Compound	Space group	Functional	Average volume per atom [Å^3/atom]	experimental value
ZnSbP	R3m	AM05	19.8	-
zinc-blende aluminum nitride	-	HSE06 hybrid DFT	10.4	AlN (P63mc): volume 10.43 Å³/atom (diffraction)
A15 V3Pt	-	GGA-PBEsol	13.4	volume 13.95 Å³/atom (diffraction)
macedonite (lead titanate)	-	mBEEF	14.0	volume 12.66 Å³/atom (90 K, diffraction)